| crystal | symmetry | case | experiment | theory | remark | result |
|---|---|---|---|---|---|---|
| WMoTe4 (tungsten molybdenum telluride) | - | two-dimensional (2D) nanosheet | - | GGA-PBEsol | - | density of states within about 0.4 eV of the Fermi energy 0.248 states/eV per atom |
| InGa2As3 | Imm2 | Ge substituting for As (next to 3 Ga and 1 In), 1 in 15 | - | vdW-DF-cx | doubtful: it includes the strain energy of another functional's geometry | substitutional energy 1.01 eV |
| SnC | P63mc | V substituting for Sn (site 2 of 2), under +0.8% of biaxial strain in the (0001) plane, 6.25% V | - | PBEsol0 | doubtful | theoretical max. energy gap near EF 0.867 eV |
| IrTe2 | P-3m1 | sheet, 1 layer | IrTe2 (P-3m1): work function = 5.3 eV (single crystal, (001) face, 298 K, photoemission secondary-electron edge) | PBE+D3(BJ) | - | work function φ 4.86 eV |
| zinc-blende iron mononitride | - | - | volume = 9.99 Å³/atom (diffraction) | WC | - | volume 9.2 Å^3/atom |
| V | Im-3m | - | a = 3.03 Å (bcc), density = 6 g/cm³ (bc cubic, 293 K) | GGA-PBEsol | - | a-axis length 2.958 Å; crystal density 6.536 g cm⁻³; average distance from each atom to its closest neighbor 2.562 Å; minimum nearest-neighbour distance 2.562 Å |
| NaN3 | C2/m | (100) surface, 11.8 Å film | - | GGA-PBEsol | - | VBM depth below vacuum 5.57 eV |
| Al3Ge | P63/mmc | - | - | GGA-PBE | - | theoretical band-gap energy 0.00 eV |
| rock-salt BaSe | Fm-3m | (110) surface, 6.9 Å film | BaSe (cubic, Fm-3m): ionisation energy = 4.7 eV (298 K, photoelectric threshold) | GGA-PBE | - | VBM depth below vacuum 3.50 eV |
| Ru2FeSi | Fm-3m | (110) surface, 6.3 Å film | - | GGA-PBEsol | - | work function φ 4.69 eV |
| Pb3SSe2 | Immm | - | - | PET-OMat-S (machine-learned potential) | - | volume 29.0 Å^3/atom |
| HgMg3S2Se2 | P3m1, no. 156 | (11-20) face, 10.4 Å thick | - | GGA-PBEsol | - | γ_surf 0.44 J/m^2 |
| KHg2 intermetallic | - | (110)-oriented film, film thickness ~9 Å | - | GGA-PBEsol | - | work function φ 2.87 eV |
| TaVO5 (tantalum vanadium oxide) | P21/m, no. 11 | (0 1 0) face, 5.6 Å thick | - | CHGNet 0.3.0 (machine-learned potential) | - | γ_surf 0.37 J/m^2 |
| Cu2GaBSe4 | I-4, no. 82 | (1 0 0) face, 10.7 Å thick | - | LDA | - | average distance from each atom to its closest neighbor 2.146 Å; slab thickness between the outermost nuclei 10.98 Å; minimum nearest-neighbour distance 1.926 Å |
| Ga2TeSe | R3m | - | GaTe0.5Se0.5 (alloy, monoclinic, C2/m): band gap = 1.8 eV (nanostructure, photoluminescence) | LDA | - | theoretical band-gap energy 0.25 eV |